Measurements on La2O3 (Ia-3) find a volume of 18.62 Å³/atom (diffraction). HSEsol predicts that hexagonal La2O3 (space group P-3m1) has a cell volume per atom of 15.9 Å³/atom.